V substituting for Te (site 1 of 3) in α-As2Te3 (space group C2/m) (5.56% V) was studied in rVV10, where its total magnetic moment per cell equals 2.998 μ_B and its highest spin moment of any atom equals 2.207 μ_B.
Within MVS, the (100) surface plane of AgRhTe$_{4}$ (space group P2/m, monoclinic) (5.1 Å thin film) is found to have a calculated energy gap of 0.0 eV.
Within optB88-vdW, Ag substituting for Ir in TiIr2Al (space group I4/mmm) (1 in 16) is found to have a density of electronic states g(E) within roughly 0.4 eV on either side of the Fermi level of 0.373 states/eV per atom.
The (001) surface plane of AgBaI$_{3}$ (space group C2/m, monoclinic) (5.1 Å thin film) was studied in DFT-HSE06, where its calculated direct gap E$_{g}$,dir equals 4.088 eV.
Within DFT-r2SCAN, an As substitutional on Ge (AsGe) (site 1 of 2) in ordered Y$_{4}$Ge$_{2.5}$Sn$_{0.5}$ (space group I$\bar{4}$, tetragonal) (1 of 10 replaced) is found to have a substitution energy E$_{sub}$ of -1.0 eV.
Within HISS, 4H-AgI (space group P63mc) is found to have a m$_{e}$* of 0.26 m0. In the lab, AgI (phase not stated) shows an electron mass of 0.53 m_e (weighted average over directions).
Within DFT-PBEsol, Ga$_{2}$Al$_{2}$InP$_{3}$As$_{2}$ (space group Cm, monoclinic) is found to have a ΔH$_{f}$ of -0.4 eV per atom.
Ag4Al3 (space group Cm) was studied in BEEF-vdW, where its calculated energy gap equals 0.0 eV.
A neutral Pd-on-Mg antisite defect (PdMg) in PdMgSrSi$_{2}$ (space group I$\bar{4}$m2, tetragonal) (25-atom cell, μ$_{i}$ = μ$_{i}$(pure element)) was studied in DFT-PBEsol, where its E$_{f}$ equals -0.9 eV.
Within DFT-r2SCAN, In$_{2}$RhLa (space group Cmcm, orthorhombic) is found to have a lattice constant a of 4.572 angstrom, a lattice parameter b of 10.13 angstrom, a c-axis lattice parameter of 8.022 angstrom, a density ρ of 8.426 g/cm3, a mean nearest-neighbor separation of 2.736 angstrom and a minimum nearest-neighbour distance of 2.639 angstrom. Experiment gives it a = 4.482, b = 10.257, c = 7.951 Å (diffraction, on the paper's own axes).
Within DD-RSH-CAM, titanium(II) chloride (TiCl$_{2}$) (space group Fmm2, orthorhombic) is found to have a calculated width of the largest electronic gap close to E$_{F}$ of 1.235 eV and a calculated E$_{gap}$ (HOMO-LUMO) of 1.235 eV.
A neutral Mg-on-Al antisite defect (MgAl) in AlAgAu$_{4}$Mg$_{2}$ (space group R$\bar{3}$m, rhombohedral) (32-atom cell, μ$_{i}$ = μ$_{i}$(pure element)) was studied in DFT (LDA) (remark: doubtful: it includes the strain energy of another functional's geometry), where its E$_{f}$ equals -0.3 eV.
Within DFT-HSE06, the (11$\bar{2}$0) surface plane of MgKSbCl$_{6}$ (space group P312, trigonal) (6.7 Å thin film) is found to have a calculated energy gap of 4.8 eV.
Pd substituting for Rh (next to 2 Al and 10 Rh) in Rh7Al (space group Fm-3m) (1 in 28) was studied in DFT-HSE06, where its substitution energy E$_{sub}$ equals 0.2 eV.
The (010) surface of Ag2Cu2TeO6 (space group C2/m) (13.2 Å film) was studied in DFT-r2SCAN (remark: not the ground state), where its total magnetic moment per atom equals 0.2 μ_B/atom.
The (111) surface plane of Cs$_{2}$PoI$_{6}$ (space group Fm$\bar{3}$m, cubic) (20.3 Å thin film) was studied in r2SCAN+rVV10, where its specific surface energy equals 0.1 J/m2.
Within DFT-PBEsol, Ca2ZnNAs (space group P4/mmm) is found to have a ΔH$_{f}$ of -0.9 eV per atom.
Within DFT-r2SCAN, La3RhPt2In3 (space group P-62m) is found to have a density of electronic states g(E) within roughly 0.2 eV on either side of the Fermi level of 0.729 states/eV per atom.
Within r2SCAN+SOC, the (10$\bar{1}$0) surface plane of ScLa$_{2}$ (space group R32, rhombohedral) (7.1 Å thin film) is found to have a workfunction of 2.8 eV.
The (11-20) surface of WMo2AlN4 (space group P3m1) (5.9 Å film) was studied in DFT-HSE06, where its ionisation energy equals 4.1 eV.
Within HSE06@PBE, matlockite-type yttrium oxide chloride is found to have a calculated energy gap of 6.7 eV.
Within DFT-PBEsol, the (100) surface plane of Pd$_{3}$Ca$_{2}$Sb$_{2}$ (space group C2/m, monoclinic) (5.0 Å thin film) (remark: doubtful) is found to have a density of electronic states g(E) within roughly 0.2 eV on either side of the Fermi level of 0.723 states/eV per atom.
Within PBEsol+DMFT, the (110) surface plane of Zn$_{3}$FeSc$_{4}$ (space group P4/mmm, tetragonal) (6.8 Å thin film) is found to have a calculated energy gap of 0.0 eV.
The (11$\bar{2}$0) surface plane of HgCd$_{4}$S$_{4}$Se (space group R3m, rhombohedral) (4.2 Å thin film) was studied in DFT-HSE06, where its specific surface energy equals 0.3 J/m2.
Within SevenNet-0 (machine-learned potential), hafnium germanate (HfGeO$_{4}$) (space group P4/nbm, tetragonal) is found to have a lowest zone-centre optic mode frequency (negative when imaginary) of 115.0 cm⁻¹.
Within DFT-r2SCAN, a neutral Ti-on-vanadium antisite defect (Ti$_{\mathrm{V}}$) in a sheet of V$_{2}$TiSe$_{6}$ (27 atoms per supercell) is found to have a density of electronic states g(E) within roughly 0.4 eV on either side of the Fermi level of 0.337 states/eV per atom, a spin polarization P close to the Fermi level of 62.97 % and a highest spin moment of any atom of 1.474 μ_B.
Within DFT-HSE06, a neutral In-on-Hg antisite defect (InHg) (11-fold site) in InHg$_{10}$Ba$_{3}$ (space group C2/m, monoclinic) (28 atoms per supercell) is found to have a density of electronic states g(E) within roughly 0.4 eV on either side of the Fermi level of 0.406 states/eV per atom.
The (001) surface of NbIr2 (space group I41/amd) (6.0 Å film) was studied in DFT-PBEsol, where its specific surface energy equals 3.2 J/m2.
Within r2SCAN+rVV10, a Nb substitutional on Ta (NbTa) (next to 5 Se and 1 Te) in W$_{2}$Ta$_{2}$Se$_{7}$Te (space group Pm, monoclinic) (1 of 4 replaced) is found to have a density of electronic states g(E) within roughly 0.4 eV on either side of the Fermi level of 0.395 states/eV per atom.
A Cl substitutional on I (ClI) (site 1 of 2) in a sheet of zirconium(II) iodide (ZrI$_{2}$) (1 of 24 replaced) was studied in r2SCAN+D3(BJ)-ATM, where its substitution energy E$_{sub}$ equals -0.9 eV.
Ni$_{5}$Co$_{3}$Ru$_{2}$ (space group P3m1, trigonal) was studied in AM05 (remark: doubtful: it includes the strain energy of another functional's geometry), where its ΔH$_{f}$ equals 0.1 eV per atom.
Within DFT-PBEsol, the (110) surface plane of fluorite neptunia (5.6 Å thin film) (remark: doubtful) is found to have a workfunction of 2.9 eV.